First-principles data

Q: What does PBE+D3 give for SrHI3O9 (space group P2_1/c, monoclinic)?
A: The volume is 15 Å3/atom.

Task: estimate the PBEsol result for PdZr (space group Cmcm, orthorhombic).
Answer: volume 18 Å3/atom

Measurements on GaAgO2 (Pna21) find a volume of 13.59 Å³/atom (293 K, diffraction).
Task: estimate the vdW-DF2 result for alpha-GaAgO2.
Answer: volume 13 Å3/atom

Q: What does optB86b-vdW give for rock salt LaTe (space group Fm-3m, cubic)?
A: The rigidity modulus μ of the isotropic aggregate is 22.8 GPa, the orientation-averaged Young's modulus is 60.7 GPa, the isotropic Poisson ratio ν is 0.331, the C11 is 156 GPa, the C12 is 11.7 GPa and the C13 is 11.7 GPa.

Task: estimate the r2SCAN0 result for CuLa3O2S3 (space group Pnma, orthorhombic).
Answer: calculated VBM–CBM gap 2.8 eV

Task: estimate the PET-MAD (a learned potential that was trained on r2SCAN), at its own relaxed structure and not DFT's result for L12 LaPd3 (space group Pm-3m).
Answer: formation enthalpy -0.9 eV atom⁻¹

In the lab, SnMnNi2 (Fm-3m) shows a volume of 13.85 Å³/atom (diffraction).
Task: estimate the PBE0 result for full-Heusler SnMnNi2.
Answer: volume 14 Å3/atom

As measured, RbH3Se2O6 (P212121) has a volume of 13.74 Å³/atom (diffraction).
Task: estimate the PBE result for RbH3Se2O6 (space group P2_12_12_1, orthorhombic).
Answer: volume 15 Å3/atom

When MnBiO3 (monoclinic perovskite, C2) is measured, the ordered moment is 3.2 μB (for Mn, 20 K, neutron powder diffraction).
Task: estimate the BLYP result for MnBiO3 (space group C2/c, monoclinic).
Answer: spin magnetic moment μ_S on the manganese atom 3.14 Bohr magnetons

Task: estimate the PBEsol result for YVO4 (space group I41/amd) (on the r2SCAN structure) (remark: on the structure from r²SCAN).
Answer: ε_∞ 4.27

Experiment gives FeOCl (Pmmn) a = 3.79 Å (on the paper's own axes).
Q: What does vdW-DF3-opt2 give for FeOCl (space group Pmmn)?
A: The lattice parameter along the a axis is 3.354 Å, the b lattice parameter is 3.648 Å and the c is 7.783 Å.

Q: What does HSE06 with spin-orbit coupling give for Pd(IO3)2 (space group Pbca) (on the r2SCAN+rVV10 structure)?
A: The calculated min. direct gap is 2.98 eV.